| formula | space group | system | functional | remark | result | measured |
|---|---|---|---|---|---|---|
| In32CP31 | P-43m | (210) surface | r²SCAN+rVV10 | - | surface energy γ 1.1 J/m2 | - |
| L12 CrPt3 | Pm-3m | - | r²SCAN | the magnetic order is undecided | largest atomic magnetic moment 3.14 μ_B; volume magnetization μ0M 0.00 T; abs(P(EF)) 0.00 %; energetic preference for ferromagnetism over the lowest-lying alternative ordering -5 meV per magnetic atom | ordered moment = 2.22 μB (for Cr, 300 K, ordered alloy), saturation moment per atom = 0.63 μB (spontaneous magnetization) |
| Y6RuZn5 | Cmmm | - | r²SCAN | - | cell volume per atom 22 Å^3/atom | - |
| Ca6Zn23 | Fm-3m | - | r²SCAN+rVV10 | - | cell volume per atom 17 Å^3/atom | - |
| MgMnTe2 | P-4m2 | - | r²SCAN+rVV10 | - | cell volume per atom 32 Å^3/atom | - |
| RbLuO2 | R-3m | - | HSE06 | - | magnetic moment 0.0 μ_B/atom | - |
| Mg2MoO4 | P4_122 | - | r²SCAN+U | - | largest atomic magnetic moment 1.08 μ_B; volume magnetization μ0M 0.00 T; energetic preference for ferromagnetism over the lowest-lying alternative ordering -44 meV per magnetic atom | - |
| HfZrC | Imma | - | r²SCAN | - | magnetic moment 0.0 μ_B/atom | - |